Simulation summary

We ran DFT-r2SCAN on the neutral V_Fe defect in Ti₂FeCo₃GaGe (P4/nmm, No. 129) (iron-rich environment) and found that its formation enthalpy is 0.2 eV.
Experiment gives CuAlS2 (I-42d) a volume of 18.57 Å³/atom (diffraction). When chalcopyrite CuAlS2 (I-42d) is calculated with r2SCANh, the volume is 18 Å3/atom.